alpha-sodium aluminium hydride by DFT-HSE06 (remark: without LO-TO splitting) → top optical phonon 1810 cm-1; vs measured: highest zone-centre phonon = 1762 cm⁻¹ (Raman)
BiCdO3 (R3), gap: HSE06, wavelength: 589, thickness: 500 by r2SCAN with independent particles and HSE06's gap, where absorption reaches 1 per μm (remark: by direct transitions alone, 0.33 eV above the indirect gap) → photon energy at which absorption reaches 1 per μm 1.92 eV
NaAcTi2O6 (R3) by rev-vdW-DF2 → density 6.13 g/cm³
TcAl3B8 (Fmmm) by time-dependent r2SCAN → main peak of electron energy loss by TDDFT 23.2 eV
Na2Sr2Tl (I4/mmm), wavelength: 633, thickness: 10 by PBEsol, for the best-conducting or the mean polarisation → energy of the lowest plasmon for the best-conducting or the mean polarisation 6.43 eV
Cs6KAgO2 (P-6m2) by DFT-r2SCAN → electronic permittivity 9.30, lowest optical vibration -8 cm⁻¹, highest vibration at Γ, with the longitudinal shift 286 cm⁻¹
Rb2H2TeSe (Pmc2_1) by r2SCAN+rVV10 → net moment 0.0 μB/atom
LuRh3O6 (C2/m), temperature: 300 by DFT-r2SCAN → lattice thermal conductivity in its best direction at 300 K by the Boltzmann equation in r2SCAN 28.64 W/(m K), mean lattice thermal conductivity with one isotope of each element at 300 K by the Boltzmann equation in r2SCAN 18.68 W/(m K), share of the heat-carrying phonons' scattering that is by four-phonon collisions at 300 K by the Boltzmann equation in r2SCAN 4 %, free path beyond which half of the heat is carried at 300 K by the Boltzmann equation in r2SCAN 27.1 nm
ScCN2H(CN2) (Cm) by DFT-r2SCAN → density 2.15 g/cm³, energy above competing phases 106 meV/atom, cohesive energy 5.64 eV/atom
Ca2AlTaO6 (R-3) by r2SCAN, harmonic → lowest optical phonon at Γ (negative if imaginary) by r2SCAN -6 cm⁻¹, highest phonon at Γ without the LO shift by r2SCAN 869 cm⁻¹, lowest phonon among the waves that double the cell (negative if imaginary) by r2SCAN 72 cm⁻¹, top of the phonon spectrum by r2SCAN 869 cm⁻¹
2H-molybdenum sulfoselenide by DFT-HSE06 → calculated band gap 1.4 eV; vs measured: MoSeS (P3m1): optical gap = 1.68 eV (film, 1 layer, photoluminescence)
AlGeTe3 (R-3) by r2SCAN+D4 → holes' least distance to the next band, among the states near their edge 0.00 eV, hole mass in the lightest direction 0.34 mₑ, hole mass in the heaviest direction 1.73 mₑ, holes' distance to the next band at their edge 0.42 eV, mean hole mass within the layers 0.34 mₑ